Simulation summary

PBE+U predicts that Tl2VSiO5 (space group P4/nmm) has a cell parameter a of 6.592 Å and a c-axis lattice parameter of 6.324 Å.

PBEsol predicts that HgSbAs (space group P3m1, No. 156) has a cell parameter a of 3.970 Å, a c-axis lattice parameter of 5.483 Å, a D_calc of 8.812 g/cm³ and a mean NN distance of 2.824 Å.

r2SCAN predicts that B-type Y₂O₃ has a cell parameter a of 13.95 Å, a unit-cell edge length b of 3.490 Å, a c-axis lattice parameter of 8.614 Å, a D_calc of 5.450 g/cm³, a mean NN distance of 2.234 Å and a conventional unit-cell parameter β of 100.2 °. As measured, it has a = 13.892, b = 3.494, c = 8.614 Å (synchrotron powder XRD, on the paper's own axes) and a density of 5.41 g/cm³ (monoclinic, theoretical (X-ray) density).

r2SCAN gives B2 PdAl (space group Pm3̄m, No. 221) a cell parameter a of 3.052 Å, a D_calc of 7.795 g/cm³, a mean NN distance of 2.643 Å, a minimum distance from Al to its nearest neighbors of 2.643 Å and a first-shell Al bond distance (max.) of 2.643 Å. As measured, PdAl (Pm-3m) has a = 3.049 Å (CsCl type, phase stable above 1128 K) and a density of 7.812 g/cm³ (cubic, phase stable above 1128 K, X-ray).

r2SCAN predicts that VRh (space group Cmmm, No. 65) ([010] axis strained uniaxially by -2.25%) has a cell parameter a of 5.803 Å, a unit-cell edge length b of 6.551 Å, a c-axis lattice parameter of 2.806 Å, a D_calc of 9.579 g/cm³, a mean NN distance of 2.481 Å and a minimum distance from V to its nearest neighbors of 2.347 Å.

r2SCAN predicts that Sr₃LaRuZnO₈ (space group Amm2, No. 38) (biaxially strained by +0.8% in the (100) plane) has a cell parameter a of 5.529 Å, a unit-cell edge length b of 5.592 Å, a c-axis lattice parameter of 12.69 Å, a D_calc of 5.891 g/cm³, a mean NN distance of 2.124 Å and a minimum distance from O to its nearest neighbors of 1.920 Å.

r²SCAN+D3(BJ) gives 2H-TaS2 (space group P63/mmc) (-1.2% uniaxial strain along [1-100]) a cell parameter a of 3.293 Å, a c-axis lattice parameter of 12.11 Å, a D_calc of 7.098 g/cm³, a mean NN distance of 2.455 Å, a minimum distance from S to its nearest neighbors of 2.455 Å and a first-shell S bond distance (max.) of 2.466 Å. Measurements on unstrained TaS2 (P63/mmc) find a = 3.314, c = 12.097 Å (diffraction). Measurements on unstrained TaS2 (hexagonal, P63/mmc) find a density of 6.86 g/cm³.

r2SCAN gives Sc₅AlGaN₇ (space group R3m, No. 160) (biaxially strained by -1.5% in the (0001) plane) a cell parameter a of 3.076 Å, a c-axis lattice parameter of 53.63 Å, a D_calc of 4.756 g/cm³, a mean NN distance of 2.176 Å, a minimum distance from Al to its nearest neighbors of 2.102 Å and a first-shell Al bond distance (max.) of 2.104 Å.

r2SCAN gives TaNiB (space group Cmcm) (at 8 GPa) a cell parameter a of 3.233 Å, a unit-cell edge length b of 13.10 Å, a c-axis lattice parameter of 3.026 Å, a D_calc of 12.98 g/cm³ and a mean NN distance of 2.119 Å.

PBEsol predicts that Mn₂Co₃Pt₄Ni₃ (space group P2/m, No. 10) (biaxially strained by +4.5% in the (001) plane) has a cell parameter a of 5.488 Å, a unit-cell edge length b of 2.771 Å, a c-axis lattice parameter of 10.39 Å, a D_calc of 13.53 g/cm³, a mean NN distance of 2.544 Å and a minimum distance from Ni to its nearest neighbors of 2.518 Å.

r2SCAN gives VAg3 (space group Pm-3m) a cell parameter a of 4.107 Å, a D_calc of 8.978 g/cm³ and a mean NN distance of 2.904 Å.

r2SCAN gives TiCoPtAl (space group F-43m) a cell parameter a of 6.067 Å, a D_calc of 9.779 g/cm³ and a mean NN distance of 2.627 Å.